Co₂Pd₂GeSi (P4mm); HSE06 hybrid DFT (remark: doubtful); volume: 14.6 Å³ per atom
gamma-MoC (P-6m2); DFT-LDA; volume: 10.0 Å³ per atom
Pb2CoTeO6 (R-3), +3.6% uniaxial strain along [0001]; PET-OMat-S (machine-learned potential); volume: 13.6 Å³ per atom [lab value: unstrained Pb2CoTeO6 (Fm-3m): volume 12.82 Å³/atom (diffraction)]
Cs₂NaScCl₆ double perovskite, ε_biax = -1% in the (001) plane; PET-MAD-S 1.6 (machine-learned potential); volume: 28.5 Å³ per atom
B11 TiAu (P4/nmm), under uniaxial strain of +0.8% in the [001] direction; CHGNet 0.3.0 (machine-learned potential) (remark: doubtful: it relaxed to a cell whose proportions differ from the given one's by over 8%); volume: 17.3 Å³ per atom [lab value: unstrained TiAu (Pm-3m): volume 17.23 Å³/atom (diffraction)]
AuAlTeSe (P4mm), P = 8 GPa; r2SCAN meta-GGA; volume: 20.5 Å³ per atom
C3H8ClNO4 (P21/c); rVV10; volume: 9.0 Å³ per atom [lab value: volume 9.71 Å³/atom (293 K, diffraction)]
LiAlO₂ (I-42d), I-42d-type ordering; HSE06 hybrid DFT; volume: 10.1 Å³ per atom [lab value: LiAlO2 (P41212): volume 10.52 Å³/atom (diffraction)]